DFT results

Q: What does PBE+D3(BJ) give for WMoS2Se2 (#187)?
A: The ΔHf is -0.77 eV atom⁻¹.

Q: What does DFT (PBEsol) give for WHfC2 (#166)?
A: The ΔHf is -0.56 eV atom⁻¹.

Q: What does PET-OMat-S (machine-learned potential) give for Cu2PtNi (#65)?
A: The ΔHf is -0.04 eV atom⁻¹.

Q: What does PBE+D2 give for In2SeS (#11) (remark: doubtful: it includes the strain energy of another functional's geometry)?
A: The ΔHf is -0.37 eV atom⁻¹.

Task: estimate the DFT-LDA result for SnGe3 (P3m1).
Answer: ΔHf 0.06 eV atom⁻¹

Q: What does PBE+U give for Mn2FeMoO6 (#1)?
A: The ΔHf is -1.93 eV atom⁻¹.

Q: What does DFT (PBE) give for Nb3FeCo8 (#186)?
A: The ΔHf is -0.10 eV atom⁻¹.

Q: What does PBE+D3(BJ) give for TaPI (#187) (P-6m2 configuration, 35% heteroatomic pairs)?
A: The ΔHf is -0.29 eV atom⁻¹.

Task: estimate the DFT (PBEsol) result for LaLuIn2O6 (#155).
Answer: ΔHf -2.46 eV atom⁻¹

Q: What does BLYP give for Fe3CoPd2 (P3m1) (remark: doubtful: it includes the strain energy of another functional's geometry)?
A: The ΔHf is 0.12 eV atom⁻¹.

Experiment gives RuGa (Pm-3m) a formation enthalpy of -70.8 kJ/mol (give or take 0.024, by direct synthesis calorimetry).
Q: What does revPBE give for B2 RuGa (Pm-3m)?
A: The ΔHf is -0.26 eV atom⁻¹.

Task: estimate the r2SCAN meta-GGA result for SrCaHf2O6 (#121).
Answer: ΔHf -3.72 eV atom⁻¹

Task: estimate the PET-OMat-S (machine-learned potential) result for In2B3As2Sb3 (Cm).
Answer: ΔHf 0.23 eV atom⁻¹

As measured, TiSe (phase not stated) has a formation enthalpy of -222 kJ/mol (298.15 K, provisional value, uncertainty 42 kJ/mol, phase homogeneity range uncertain, calorimetry).
Task: estimate the DFT (PBEsol) result for titanium(II) selenide (#194).
Answer: ΔHf -1.20 eV atom⁻¹

Q: What does r2SCAN meta-GGA give for Bi2Sb2P3Cl3 (#8) (remark: doubtful: it includes the strain energy of another functional's geometry)?
A: The ΔHf is -0.08 eV atom⁻¹.

Task: estimate the PET-MAD-S 1.6 (machine-learned potential) result for NbSiC2 (#160).
Answer: ΔHf -0.02 eV atom⁻¹

Task: estimate the r2SCAN meta-GGA result for Hf3NbO8 (#65).
Answer: ΔHf -3.51 eV atom⁻¹

Q: What does RPBE give for Co5Cu (#164) (remark: doubtful: it includes the strain energy of another functional's geometry)?
A: The ΔHf is 0.06 eV atom⁻¹.

Q: What does DFT-LDA give for a free-standing 2D crystal of WSSe?
A: The ΔHf is -0.78 eV atom⁻¹.

Q: What does MS2 give for BaPbTi2O6 (#99) (remark: doubtful)?
A: The ΔHf is -2.90 eV atom⁻¹.

Q: What does r2SCAN+rVV10 give for indium gallium zinc oxide (#160) (remark: doubtful: it includes the strain energy of another functional's geometry)?
A: The ΔHf is -1.96 eV atom⁻¹.

Q: What does DFT (PBEsol) give for CsAgCl2 (Cmcm)?
A: The ΔHf is -1.25 eV atom⁻¹.

Q: What does PET-OMat-S (machine-learned potential) give for Nb3AlCN3 (#25)?
A: The ΔHf is -0.79 eV atom⁻¹.

Task: estimate the r2SCAN meta-GGA result for SnSiO4 (#4).
Answer: ΔHf -2.20 eV atom⁻¹

Task: estimate the DFT (PBEsol) result for InCuO (#67) (remark: doubtful: it includes the strain energy of another functional's geometry).
Answer: ΔHf -0.44 eV atom⁻¹

Q: What does DFT (PBEsol) give for PtGeSi (#119)?
A: The ΔHf is -0.08 eV atom⁻¹.

Q: What does DFT-LDA give for InGa2As2Sb (#44)?
A: The ΔHf is -0.20 eV atom⁻¹.

Task: estimate the TPSS result for MoReS3Se (#156) (remark: doubtful: it includes the strain energy of another functional's geometry).
Answer: ΔHf -0.49 eV atom⁻¹

Q: What does DFT (PBEsol) give for V3Co (#223)?
A: The ΔHf is -0.22 eV atom⁻¹.

Q: What does DFT (PBEsol) give for HfWCN (#156)?
A: The ΔHf is -0.72 eV atom⁻¹.

Q: What does DFT (PBEsol) give for BaSrRuO4 (I4mm)?
A: The ΔHf is -2.14 eV atom⁻¹.

Task: estimate the DFT-LDA result for MnNiP2S6 (#5) (remark: doubtful: it includes the strain energy of another functional's geometry).
Answer: ΔHf -0.35 eV atom⁻¹